DFT results

formula, space group, system, experiment, method, remark, result
hcp lead, -, -, "Pb (Fm-3m): Poisson's ratio = 0.43 (isotropic), transverse speed of sound = 690 m/s (298 K, rolled), Debye temperature = 90 K (calorimetric)", PBEsol, doubtful, avg. Fermi velocity vF 10.42 10⁵ m/s; Hill-averaged Poisson ratio 0.389; polycrystalline shear wave velocity 0.985 km s⁻¹; Debye temperature derived from elastic moduli 106.8 K
Ti2Nb3VN6, Cm, -3% biaxial strain in the (001) plane, -, PBE, -, average DOS within approximately ±0.4 eV of the Fermi level 0.436 states/eV per atom; strain energy 34.83 meV atom⁻¹; avg. in-plane stress (+ = tension) -18.41 GPa
beta-silicon nitride, P63/m, -, "formation enthalpy = -828 kJ/mol (powder, 298.15 K, fluorine combustion calorimetry)", PBEsol, -, heat of formation -1.17 eV per atom
W3Ni2Al4, C222, -, -, SCAN, -, average DOS within approximately ±0.2 eV of the Fermi level 0.697 states/eV per atom
SnSSe, -, isolated sheet, -, LDA, doubtful, ionization potential (IP) 6.01 eV
orthorhombic NbTiMoN3, Amm2, +0.8% equibiaxial strain in (001), -, optB88-vdW, -, theoretical Eg 0.00 eV
orthorhombic ordered Mg0.5Zn0.5Te0.25Se0.75, Fmm2, -0.75% equibiaxial strain in (001), -, PBE+D3(BJ), -, me* 0.14 m_e
orthorhombic CdSnCuO3, Pmm2, -, -, PBE, doubtful: it includes the strain energy of another functional's geometry, heat of formation -0.84 eV per atom
TiMoTe4, P-6m2, +0.75% shear strain between [1-100] and [11-20], -, r²SCAN, -, average DOS within approximately ±0.2 eV of the Fermi level 0.231 states/eV per atom
monoclinic ordered In0.5Ga0.5Se0.5Te0.5, Cm, -, -, PET-OMat-S (machine-learned potential), -, heat of formation -0.31 eV per atom
rhombohedral lithium scandium tetrafluoride, R-3m, at 2.5 gigapascals, -, PBEsol, -, theoretical Eg 5.97 eV
Sc3InN4, I4/mmm, -, -, PET-MAD-S 1.6 (machine-learned potential), -, bulk modulus B0 189 GPa